Simulation summary

## Na2GeN2 [I4/mmm], (100) biaxial strain, ε = +1.5%
HSE results
computed bandgap energy: 1.39 eV

## GaHg2AgSe2S2 [Cm]
r²SCAN results
remark: doubtful: the gap is so narrow that the bands may be crossed or inverted
computed bandgap energy: 0.14 eV

## Mg6TeS5 [Cm]
HSE06+D3(BJ) results
computed bandgap energy: 3.38 eV

## BaSrBiI [R3m]
HISS results
computed bandgap energy: 1.71 eV

## TaTlBa2O6 [Fm-3m], with the lattice vectors of Ra2TlTaO6
HSE results
computed bandgap energy: 3.77 eV

## orthorhombic PbO
HSE results
computed bandgap energy: 2.95 eV
experiment: band gap = 2.7 eV (orthorhombic, indirect)

## brownmillerite In2Sr2O5 [Ima2], ε_biax = +2.4% in the (100) plane, all other strains zero
DD-PBE0 results
computed bandgap energy: 2.99 eV

## BiCdRbI6 [P312], 1.5 GPa
GGA-PBEsol results
computed bandgap energy: 2.55 eV

## powellite (MoCaO4)
GW (G0W0 from HSE06) results
computed bandgap energy: 5.90 eV
experiment: band gap = 3.79 eV (tetragonal scheelite, powder, UV-vis diffuse reflectance)

## Al5PSb4 [R3m]
HSE results
computed bandgap energy: 0.94 eV

## Zn2Sc2Zr [I4/mmm], on the lattice of Mg2Sc2Zr
LDA results
computed bandgap energy: 0.00 eV

## Cd2TlPN4 [Pmn21]
MGGAC results
computed bandgap energy: 0.15 eV

## ordered In0.4Al0.6N [R-3m], under uniaxial strain of +2% in the [11-20] direction
HSE results
computed bandgap energy: 3.36 eV

## alpha-NaFeO2-type HfSrN2 [R-3m]
AK13 results
computed bandgap energy: 1.19 eV

## NaClF2 [R-3m]
DD-RSH-CAM results
computed bandgap energy: 7.73 eV

## ordered SrCd2Al0.5In0.5Si [C2], 1.5 GPa
HISS results
computed bandgap energy: 0.00 eV

## ordered Sn0.125Ge0.25Si0.625 [R3m]
HISS results
computed bandgap energy: 0.85 eV

## Ra4SrO5 [I4/m], on the lattice of Ba4SrO5
DD-r2SCANH results
computed bandgap energy: 4.10 eV

## ordered HfPtSTe2.5Se0.5 [Cm]
GGA-PBEsol results
computed bandgap energy: 0.00 eV

## SrSbBiO6 [P312], under uniaxial strain of +3% in the [11-20] direction
GGA-PBEsol results
computed bandgap energy: 1.61 eV

## ordered Ta0.5Nb0.5W3 [P4/mmm]
LAK results
computed bandgap energy: 0.00 eV

## GaInMgTe4 [I-4]
LDA results
computed bandgap energy: 1.11 eV

## HfSeH2 [R3m]
PBEsol0 results
computed bandgap energy: 1.66 eV

## ZnPdAuMg [F-43m]
r²SCAN results
computed bandgap energy: 0.00 eV

## rock-salt CdSe, (110) biaxial strain, ε = +2.4%
vdW-DF-cx results
computed bandgap energy: 0.00 eV
experiment: unstrained CdSe (phase not stated): band gap = 1.73 eV (bulk (large) crystals)

## Ni2LiP2 [I4/mmm], (001) biaxial strain, ε = +4.5%
HSE results
computed bandgap energy: 0.00 eV

## ordered Ba0.375Sr0.625Si2 [Pm]
HSE results
computed bandgap energy: 1.28 eV

## Sn2CdPbSe4 [C2/m]
vdW-DF3-opt2 results
computed bandgap energy: 0.22 eV

## Mo2NbZrGe2 [P4mm]
GGA-PBEsol results
computed bandgap energy: 0.00 eV

## Sr2ZrTiN4 [P4mm], on the lattice of Ba2ZrTiN4
vdW-DF-cx results
computed bandgap energy: 0.91 eV

## IrSeF [R3m]
HSE06+D3 results
computed bandgap energy: 2.32 eV

## ordered Mg0.75Zn0.25Se [Cm]
GW (G0W0 from HSE06) results
computed bandgap energy: 3.88 eV